Computed values

ZnScGaO₄ [R3m, No. 160] by r2SCAN+rVV10 -> low-frequency dielectric constant 14.1
MgAuZn [Pnma, No. 62] by r²SCAN -> magnetization M 0.00 μ_B/atom
FeCoNi₃ [Cmcm, No. 63] by OFR2 -> maximum on-site magnetic moment 2.82 μ_B, magnetization 1.40 T, magnitude of the spin polarization at the Fermi level 58 %, energy of the lowest non-ferromagnetic order relative to the ferromagnetic state 27 meV per magnetic atom
HfTaRe [Imma], (103) surface by r²SCAN -> γ_surf 3.02 J/m²
SrMnBiF [P4/nmm, No. 129] by HSE06 with independent particles -> HSE06 high-frequency dielectric constant in the independent-particle approximation 7.96, HSE06 absorption coefficient at 193 nm 131.53 per μm
hexagonal Ta5Si3 [P63/mcm] by r²SCAN -> cell volume per atom 15.9 Å3/atom [lab value: Ta5Si3 (I4/mcm): volume 15.44 Å³/atom (diffraction)]
CdAlSbS [R3m, No. 160] by the Wannier-Mott model (on r2SCAN's masses and permittivity) (remark: by the Wannier-Mott model) -> computed excitonic binding energy entering the optical bandgap 0.02 eV
ScTe₅(001) slab [P1̄, No. 2] by r²SCAN -> γ_surf 0.08 J/m²
GaAl₂As₃ [Cc, No. 9] by G0W0 with spin-orbit coupling -> computed band gap 2.30 eV
CaGdPt₄(100) slab [F4̄3m, No. 216] by r²SCAN -> γ_surf 1.39 J/m²
CeMo2O8 [P-3m1] by r2SCAN+D4 -> K0 32 GPa
BaMnV₂O₈ [C2/c, No. 15] by r2SCAN+U -> cell volume per atom 14.7 Å3/atom
copper diselenide [Pa3̄, No. 205] by linear response in r2SCAN -> EPC constant λ 0.61
CuSc₅Se₄ [I4/m, No. 87] by r²SCAN -> cell volume per atom 20.1 Å3/atom
YZr₂N₃ [I4/mmm, No. 139] by r²SCAN -> formation energy -1.92 eV atom⁻¹
Ni₂FeSbO₆ [R3, No. 146] by r²SCAN -> cell volume per atom 10.4 Å3/atom